DFT results

DFT (r2SCAN) run on cubic TiTaRu2 intermetallic [Fm-3m] finished: mean Fermi velocity = 3.561 10⁵ m/s, shear modulus (Hill average) = 83.28 GPa, Young's modulus (Hill average) = 224.9 GPa, elastic constant C11 = 344.3 GPa, elastic constant C12 = 203.9 GPa, elastic constant C44 = 93.39 GPa
DFT-PBE run on orthorhombic ordered RuCl1.5Br1.5 [Amm2], +2.4% biaxial strain in the (001) plane, other dimensions held finished: density of states within about 0.2 eV of the Fermi level = 0.861 states/eV per atom
BLYP run on monoclinic MnFe2Ni3 intermetallic [C2/m], -0.5% biaxial strain in the (100) plane finished: density of states within about 0.4 eV of the Fermi level = 0.983 states/eV per atom, spin polarisation near the Fermi level = 3.84 %, largest spin moment on one atom = 2.725 μB
DFT-PBEsol run on monoclinic ordered ScTa0.5Nb0.5O4 [P2] finished: electron effective mass = 2.00 m_e
PET-OMat-S (machine-learned potential) run on orthorhombic AuCuNiSn intermetallic [Pmm2] finished: bulk modulus = 117 GPa
PBEsol+D3 run on RbSn2Sb3O12 [R-3] finished: electron effective mass = 0.38 m_e
DFT-PBEsol run on GeSi5N8 [I-4], at 12 GPa (remark: without LO-TO splitting) finished: highest zone-center phonon = 989 cm-1
GFN1-xTB (tight binding) run on LiTi2O4 spinel, +1.5% biaxial strain in the (001) plane finished: volume = 8.1 Å³/atom [lab value: unstrained LiTi2O4 (Fd-3m): volume = 10.55 Å³/atom (diffraction)]
PBE+D3(BJ) run on NbPtS4 [P2/m], at 1 GPa finished: computed band gap = 0.00 eV
DFT (r2SCAN) run on wurtz-stannite Li2CdSnS4, +3% biaxial strain in the (010) plane, other dimensions held finished: electron effective mass = 0.28 m_e
DFT-PBE run on cubic O4 Si1 Ti1 [F-43m], +1.5% biaxial strain in the (001) plane, other dimensions held finished: energy relative to the unstrained cell = 6.180 meV/atom, mean in-plane stress, positive in tension = 3.313 GPa
DFT-PBE run on tetragonal BaSnNb2O6 (barium tin niobium oxide) [P4/mmm] finished: density of states within about 0.2 eV of the Fermi level = 0.304 states/eV per atom
DFT-PBE run on Ni2Ti2N3F3 [R3], -1% biaxial strain in the (0001) plane finished: volume = 11.3 Å³/atom
DFT-PBE run on RbCl3 [I4/mmm] finished: density of states within about 0.2 eV of the Fermi level = 1.798 states/eV per atom, mean Fermi velocity = 1.959 10⁵ m/s
DFT-PBE run on Zr2PbO3 [P-6m2] (remark: doubtful: it relaxed to a cell whose proportions differ from the given one's by over 8%) finished: density of states within about 0.2 eV of the Fermi level = 0.627 states/eV per atom
DFT-PBE run on orthorhombic Al1 O6 Sb2 Ti1 [Pmm2], on the lattice of Sb2TiFeO6 finished: magnetic moment = 0.06 μB/atom
PBE+D3(BJ) run on WMoSe4 [Pmma], +3% biaxial strain in the (100) plane finished: lowest optical phonon at the zone centre (negative if imaginary) = 26.10 cm⁻¹, mean electronic relative permittivity = 14.15, long-wavelength refractive index (mean over directions) = 3.761
MACE-MPA-0 (machine-learned potential) run on cubic NbWCo4 intermetallic [F-43m] finished: lowest optical phonon at the zone centre (negative if imaginary) = 55.58 cm⁻¹
vdW-DF-cx run on monoclinic ordered WS0.75Te1.25 [Pm], +2% uniaxial strain along [010] finished: density of states within about 0.4 eV of the Fermi level = 0.271 states/eV per atom
DFT-PBE run on monoclinic Ga2 Mg1 S2 Se2 [C2] finished: electron effective mass = 0.21 m_e
PET-OMAD-S+D3(BJ) (machine-learned potential) run on PtS2 (platinum sulfide), 2D sheet, on the lattice of PtSe2 finished: lowest optical phonon at the zone centre (negative if imaginary) = 296.2 cm⁻¹
DFT (r2SCAN) run on Sr2SnTiO6 [Fm-3m] finished: energy relative to the P4/mmm structure = -9.35 meV/atom
EAM (force field) run on trigonal Al2Cu intermetallic [P-3m1], +1% uniaxial strain along [1-100] (remark: doubtful: it relaxed to a cell whose proportions differ from the given one's by over 8%) finished: volume = 13.8 Å³/atom [lab value: unstrained Al2Cu (I4/mcm): volume = 14.96 Å³/atom (diffraction)]
r²SCAN+rVV10 run on trigonal C4 Ge2 Pb3 Zr3 [P3m1] finished: density = 7.459 g/cm³, mean distance to the nearest neighbour = 2.298 Å, lattice constant a = 3.633 Å, lattice constant c = 21.20 Å, mean distance from the Zr site to its first shell of neighbours = 2.193 Å